Simulation summary

At the r2SCAN level, orthorhombic BaCuInSe₃ (Cmcm) shows a CBM effective mass of 0.16 m_0. According to an optimally tuned hybrid (PBE-based, with a spin-orbit correction), Li$_{2}$MgS$_{4}$Sn (I-4) has a calculated band gap indirectness (E$_{dir}$ − E$_{g}$) from the optimally tuned hybrid of 0.00 eV. At the PET-OMAD, by classical dynamics at 300 K level, AgB$_{2}$Li (R3m) (temperature: 800) shows a linear CTE at room temperature (MD, universal potential) of 17.1 ×10⁻⁶ K⁻¹. At the PBE level, O$_{2}$Zr (Pnma) shows a crystallographic density D$_{x}$ of 5.60 g/cm3, a signed distance to the hull of all other phases (positive above) of 21 meV/atom and an atomisation energy per atom of 7.55 eV per atom. When O2Zr (P21/c) is measured, the cohesive energy is 7.59 eV per atom (atomization enthalpy at 298 K, from measured heats, thermochemical cycle). When O2Zr (phase not stated) is measured, the density is 5.76 g/cm³. At the r2SCAN level, gudmundite (FeSSb) shows an ε$_{s}$ of 33.8. According to r2SCAN, AgCaMg$_{2}$ (Pnma) has a hyperbolic window width ΔE of 0.00 eV, a chroma of 2, a perceptual lightness L* of 91, an a* of -1, a b* value of 1 and a lowest plasma energy ħω_p over all polarisations of 3.08 eV. At the PBEsol+DMFT at 600 K, paramagnetic level, CrRb$_{2}$Se$_{2}$ (Ibam) (double counting: following, kelvin: 600) shows a DMFT-calculated electronic gap of the paramagnet of 0.0 eV, a maximum single-axis long-lived local moment of the paramagnetic phase from DMFT of 3.9 μB and a largest instantaneous local magnetic moment along one axis from DMFT of 4.06 μB. According to r2SCAN, AlNaO$_{8}$Si$_{3}$ (C2) (remark: without LO-TO splitting) has a highest phonon wavenumber at q = 0 (without LO–TO splitting) of 1114 cm^-1. According to r2SCAN, Ti2IrCuSn2 (I-42d) has a magnetic moment of 0.00 μB per atom. According to r2SCAN+rVV10, Cs$_{2}$Te$_{3}$ (Cmc2$_{1}$) has a crystallographic density D$_{x}$ of 4.83 g/cm3, a signed distance to the hull of all other phases (positive above) of -15 meV/atom and an atomisation energy per atom of 2.74 eV per atom. At the r2SCAN level, BeIn$_{2}$MgTe$_{5}$ (P1) shows an average volume per atom of 33.0 Å³/atom. According to r2SCAN, Al$_{2}$LiNi (Fm-3m) has an average volume per atom of 12.4 Å³/atom. According to r2SCAN, MgGa3 (I4/mmm) has a magnetic moment of 0.00 μB per atom. At the r2SCAN level, La$_{2}$MgSi$_{2}$Te$_{2}$ (R3m) shows an enthalpy of formation of -1.16 eV per atom. At the r2SCAN+rVV10 level, AlGeMg (P4/nmm) shows a crystallographic density D$_{x}$ of 3.72 g/cm3, a signed distance to the hull of all other phases (positive above) of 132 meV/atom, an atomisation energy per atom of 3.26 eV per atom and a N(E$_{F}$) of 0.33 per eV per atom. At the r2SCAN level, RbZnVO4 (Pna21) shows an average volume per atom of 16.9 Å³/atom. At the the Bethe-Salpeter equation (on r2SCAN's bands) level, B$_{2}$Na$_{2}$O$_{7}$Sb$_{2}$ (P-3m1) (gap: G0W0) shows a S$_{1}$ exciton binding energy (BSE) of 0.675 eV, an energy offset ΔE of the lowest optically bright exciton from the lowest singlet state of 21 meV, a total oscillator strength density of the lowest-lying bright exciton of 0.50 per nm³, a f$_{osc}$ (first bright exciton, optimal polarization) of 0.7 per nm³ and an exciton singlet–triplet splitting of 384.4 meV. According to r2SCAN+rVV10, NaBa2IO6 (Fm-3m) has an average volume per atom of 14.3 Å³/atom. At the r2SCAN level, AlGaLa$_{2}$O$_{6}$ (R-3) shows a magnetic moment of 0.00 μB per atom. According to r2SCAN, HNSr$_{2}$ (R-3m) has an enthalpy of formation of -0.77 eV per atom. According to r2SCAN+rVV10, Te7O12F4 (C2/c) has an ε$_{s}$ of 18.6. At the r2SCAN+rVV10 level, CsI$_{3}$Sr (Cmcm) shows a min. optical phonon freq. of 29 cm^-1 and a highest phonon frequency of 159 cm^-1. According to r2SCAN, K4TeO5 (I4) has a magnetic moment of 0.00 μB per atom. According to PBEsol, Ac$_{2}$Bi$_{3}$LaTe$_{2}$ (I4/mmm) has an enthalpy of formation of -1.15 eV per atom. At the r2SCAN+rVV10 level, Cl$_{8}$Mn$_{3}$ (P2) shows a closest approach in energy of the next band to the lowest conduction band in the vicinity of the CBM of 0.30 eV and a minimum splitting between the top two valence bands near the VBM of 0.11 eV. According to r2SCAN+rVV10, GaIrLiV (F-43m) has a magnetic moment of 0.00 μB per atom. According to r2SCAN, Y2AlSi2 (Immm) has an average volume per atom of 20.4 Å³/atom. Experimentally, it has a volume of 20.17 Å³/atom (diffraction). According to HSE06, KBaI3 (R3c) has a calculated E$_{g}$^dir of 5.14 eV. According to r2SCAN+rVV10, Al$_{2}$S$_{2}$Te (Imm2) has an enthalpy of formation of -0.95 eV per atom. According to r2SCAN+rVV10, from the Fermi surface, CIrY (P4/mmm) has a mean plasma energy ħω_p of 6.49 eV. At the r2SCAN level, AlO$_{6}$SeY (P312) shows an enthalpy of formation of -2.35 eV per atom. According to r2SCAN+rVV10, KNa$_{2}$PS$_{4}$ (Pmn2$_{1}$) has an average volume per atom of 24.0 Å³/atom.